{"compound": "TlPbCl3", "space_group": "Cmcm, no. 63", "method": "r2SCAN", "ion-clamped dielectric constant": 4.25}
{"compound": "BaCu2SnTe4", "space_group": "Ama2, no. 40", "method": "HSE06", "calculated band gap [eV]": 1.00}
{"compound": "FeSbS", "space_group": "P21/c", "method": "r2SCAN", "calculated minimum vertical gap between the valence and conduction bands [eV]": 0.87}
{"compound": "PbPo(BO3)2", "space_group": "R-3", "method": "an optimally tuned hybrid (PBE-based, with a spin-orbit correction)", "calculated lowest direct band gap minus fundamental band gap from the optimally tuned hybrid [eV]": 0.08}
{"compound": "AgB2", "space_group": "P6/mmm, no. 191", "method": "PBEsol", "net magnetic moment μ [μ_B/atom]": 0.00}
{"compound": "α-BiI", "method": "r2SCAN+rVV10", "electron density-of-states effective mass [m_0]": 0.45, "electron effective mass in the lightest direction [m_0]": 0.11, "electron effective mass in the heaviest direction [m_0]": 6.39, "energy separation to the next conduction band at the CBM [eV]": 0.13, "density of states effective mass of holes mdh [m_0]": 0.93, "mh* along the lightest direction [m_0]": 0.47}
{"compound": "SrBi2O6", "space_group": "P-31m, no. 162", "method": "r2SCAN", "calculated density [g/cc]": 6.92, "energy relative to competing phases [meV atom⁻¹]": 21, "cohesive energy Ec [eV atom⁻¹]": 4.09}
{"compound": "KYS2", "space_group": "R-3m", "method": "r2SCAN", "total (electronic + ionic) dielectric constant": 10.9}
{"compound": "CH2N2", "space_group": "Fdd2", "method": "r2SCAN", "net magnetic moment μ [μ_B/atom]": 0.00}
{"compound": "Na6SnO5", "space_group": "I4mm, no. 107", "method": "r2SCAN", "electron effective mass [m_0]": 0.37}
{"compound": "Sn2SbTe2", "space_group": "Immm", "method": "r2SCAN", "calculated density [g/cc]": 6.41, "cohesive energy Ec [eV atom⁻¹]": 2.88, "DOS(EF) [per eV per atom]": 0.086}
{"compound": "Cu2GeS3", "space_group": "Cmc2_1, no. 36", "lab value": "Cu2GeS3 (Cc): band gap = 1.65 eV (powder, 295 K, quantum-efficiency edge); Cu2GeS3 (cubic, F-43m): density = 4.45 g/cm³ (experimental, not X-ray)", "method": "HSE06", "calculated minimum vertical gap between the valence and conduction bands [eV]": 0.54, "calculated density [g/cc]": 4.39, "energy relative to competing phases [meV atom⁻¹]": 21}
{"compound": "LiNiO2", "space_group": "P21/c", "lab value": "LiNiO2 (R-3m): highest zone-centre phonon = 545 cm⁻¹ (powder, Raman scattering)", "method": "harmonic phonons (r2SCAN+U, with PBEsol+U's Born charges)", "r2SCAN+U frequency of the lowest zone-center optical mode (imaginary reported as negative) [cm-1]": 169, "highest Γ-point phonon frequency without LO-TO splitting (r2SCAN+U) [cm-1]": 599, "lowest vibrational frequency among modes that double the unit cell (r2SCAN with Hubbard U, negative for an unstable mode) [cm-1]": 87, "imaginary soft-mode frequency from r2SCAN with a Hubbard U correction (most negative value, 0 if none) [cm-1]": 0, "highest lattice vibrational frequency from r2SCAN with a Hubbard U correction [cm-1]": 650, "mean phonon wavenumber at the r²SCAN+U level [cm-1]": 385}
{"compound": "Bi2Nb3S6", "space_group": "P-62m, no. 189", "method": "PBEsol", "net magnetic moment μ [μ_B/atom]": 0.00}
{"compound": "rock-salt TiN", "space_group": "Fm-3m", "method": "r2SCAN", "smallest principal plasma frequency ħω_p [eV]": 7.85, "solar-weighted absorptance of a planar surface [%]": 23, "visible light transmittance of a film 200 nm thick [%]": 0.0, "ratio of the two largest principal plasma energies (smaller/larger)": 1}
{"compound": "NbBr2F2", "space_group": "Immm", "method": "r2SCAN+D4", "calculated band gap [eV]": 2.01}
{"compound": "Li5TiP3", "space_group": "Imm2", "method": "r2SCAN+rVV10", "atomic volume [Å³/atom]": 16.6}
{"compound": "CsNa2BN2", "space_group": "I4/mmm, no. 139", "method": "r2SCAN", "remark": "without LO-TO splitting", "highest-frequency Γ mode without LO–TO splitting [cm-1]": 1663}
{"compound": "Li3PdH4", "space_group": "P-3m1, no. 164", "method": "PBEsol", "net magnetic moment μ [μ_B/atom]": 0.00}
{"compound": "Zr2PdH2", "space_group": "I4/mmm, no. 139", "method": "PBEsol with the coupling to phonons", "electronic heat capacity coefficient γel [mJ/(mol K²)]": 10.20}
{"compound": "HfTiO", "space_group": "P3m1, no. 156", "method": "r2SCAN", "calculated density [g/cc]": 9.75, "energy relative to competing phases [meV atom⁻¹]": 123, "cohesive energy Ec [eV atom⁻¹]": 6.50, "DOS(EF) [per eV per atom]": 0.27}
{"compound": "BaSb2O6", "space_group": "P-31m, no. 162", "method": "r2SCAN, of the electrons alone, at long wavelengths", "refractive index": 1.799, "Δn": 0.132}
{"compound": "CsSnBiAs2", "space_group": "P3m1, no. 156", "method": "r2SCAN with spin-orbit coupling", "proportion of conduction band edge spin polarization along one axis, r2SCAN meta-GGA [%]": 50, "CBM spin splitting (r2SCAN) [meV]": 197, "VB-edge spin splitting Δv from r2SCAN [meV]": 65, "Rashba parameter at the conduction band minimum (r2SCAN) [eV Å]": 1.86, "valley splitting energy at the top of the valence band with the r2SCAN meta-GGA [meV]": 0.000}
{"compound": "Cd2PI", "space_group": "Pmc2_1, no. 26", "method": "the Wannier-Mott model (on r2SCAN's masses and permittivity)", "exciton Bohr radius (Wannier-Mott model) [angstrom]": 24.5, "Eb (Wannier-Mott) [eV]": 0.047}